According to HSE06+D3, Y6C3Br4Cl2 (P-1) has a D_calc of 4.537 g/cm^3, an average distance from each atom to its closest neighbor of 2.647 angstrom, a lattice parameter a of 6.447 angstrom, a cell length b of 6.449 angstrom, a unit-cell edge length c of 10.01 angstrom and a mean nearest-neighbour (NN) distance of bromine for a coordination number of 3 of 2.889 angstrom. According to r2SCAN+SOC, Cu2 Sn1 Zr1 (P63/mmc, hexagonal) has a DOS near EF (about ±0.4 eV) of 0.261 states/eV per atom. According to r2SCAN, Ca1 O2 Sr1 (P4/mmm, tetragonal) has an atomic volume of 15.6 A^3/atom. At the r2SCAN level, the (100) surface of HfAgGe2 (P4/nmm) (5.8 Å film) shows an average distance from each atom to its closest neighbor of 2.681 angstrom, a film thickness (nucleus to nucleus) of 4.243 angstrom and a minimum distance between any two atoms of 2.619 angstrom. At the LDA (VWN) level, a (001)-oriented As1 La1 Zr1 surface (P4/nmm, tetragonal) (slab thickness = 8.2 Å) (remark: doubtful: it includes the strain energy of another functional's geometry) shows a γ_surf of 0.79 J m⁻². At the HISS level, a two-dimensional structure of Cr1 Cu2 S4 (P-42m, tetragonal) (1L nanosheet) shows an electron affinity (EA) of 4.71 eV. According to OFR2, Au1 N2 Sb1 Ti4 (P-6m2, hexagonal) has a DOS near EF (about ±0.4 eV) of 0.704 states/eV per atom. At the r2SCAN level, Au1 W1 (Pm-3m, cubic) shows a D_calc of 19.05 g/cm^3, an average distance from each atom to its closest neighbor of 2.783 angstrom, a mean nearest-neighbour (NN) distance of tungsten for a coordination number of 8 of 2.783 angstrom and a mean nearest-neighbour (NN) distance of gold for a coordination number of 8 of 2.783 angstrom. At the PBEsol level, a neutral At-on-Cd antisite in a sheet of At2 Cd1 (36-atom supercell) shows a VBM depth below vacuum of 5.09 eV. At the r2SCAN level, P substituting for N (site 2 of 3) in Nb2Mo2CN3 (P2/m) (1 in 12) shows a substitution energy of 3.55 eV. At the LDA level, the neutral O vacancy (next to 2 Ru and 1 W) in O4 Ru1 W1 (Cmmm, orthorhombic) (24-atom supercell) shows a DOS near EF (about ±0.4 eV) of 0.513 states/eV per atom. At the MACE-MPA-0 (machine-learned potential) level, As5 P1 Sr2 (Cm, monoclinic) shows an isotropic aggregate VS of 2.204 km s⁻¹ and a Debye temperature from elastic constants of 250.0 K. According to LDA, a (100)-oriented Ga2 In1 P3 surface (C2/m, monoclinic) (slab thickness = 17.9 Å) has a VBM depth below vacuum of 4.70 eV. At the HISS level, a (100)-oriented Mn2 Zn5 surface (C2/c, monoclinic) (slab thickness = 11.7 Å) (remark: not the ground state) shows a DOS near EF (about ±0.2 eV) of 0.291 states/eV per atom, a near-EF spin polarization of -23.94 % and a largest atomic spin magnetic moment of 4.337 Bohr magnetons. At the r2SCAN level, strontium arsenide (P-3m1, trigonal) (remark: doubtful: it relaxed to a cell whose proportions differ from the given one's by over 8%) shows an E_f of -1.33 eV per atom. Measurements on Sr3As2 (phase not stated) find a formation enthalpy of -147.3 kcal/mol, or -1.278 eV/atom (298 K). At the SevenNet-l3i5 (machine-learned potential) level, a (100)-oriented Pd1 V4 surface (Fmmm, orthorhombic) (slab thickness = 6.1 Å) shows a γ_surf of 2.36 J m⁻². According to BLYP, a (101)-oriented cadmium telluride surface (P42/mnm, tetragonal) (slab thickness = 11.9 Å) (remark: doubtful: it includes the strain energy of another functional's geometry) has a γ_surf of 0.13 J m⁻². At the mBEEF level, In2 Ni1 Y1 (Cmcm, orthorhombic) shows a theoretical bandgap energy of 0.00 eV. According to OFR2, a (0001)-oriented Ag3 Mg2 Sc2 surface (R-3m, rhombohedral) (slab thickness = 21.3 Å) has a DOS near EF (about ±0.2 eV) of 0.641 states/eV per atom. According to HSE06, neutral interstitial Cd in Cd2 Mg1 Se4 Zn1 (P-42m, tetragonal) (32-atom supercell) has a largest displacement magnitude among host-lattice atoms of 0.211 angstrom. According to r2SCAN, a (110)-oriented Ag1 Mg1 Pd1 Y1 surface (F-43m, cubic) (slab thickness = 21.6 Å) has a DOS near EF (about ±0.2 eV) of 0.640 states/eV per atom. According to MACE-MPA-0 (machine-learned potential), As1 P2 Sr1 (Cm, monoclinic) has a GH of 24.27 GPa, a Young's modulus E in the Hill approximation of 62.39 GPa, a Γ-point frequency of the computational cell's topmost phonon branch of 322.2 cm^-1, an energy of mixing ΔE_mix (reference states: SrP3 and SrAs3, both in space group C2/m) of 17.09 meV/atom, an isotropic Poisson ratio (VRH) of 0.285 and a vL (polycrystal) of 4.519 km s⁻¹. At the HSE06 level, a (100)-oriented Bi3 In1 Se6 surface (Cmc21, orthorhombic) (slab thickness = 11.5 Å) shows a theoretical bandgap energy of 2.09 eV. Experiment gives Bi1.5In0.5Se3 (alloy, R-3m) a band gap of 0.6 eV (film, optical). At the PBEsol level, a film, in (001) orientation, of calcium peroxide (around 14 Å in thickness) shows a lattice parameter a of 3.981 angstrom, a cell length b of 4.145 angstrom, an average distance from each atom to its closest neighbor of 1.772 angstrom and a vertical height h between the lowest and highest atoms of 11.38 angstrom.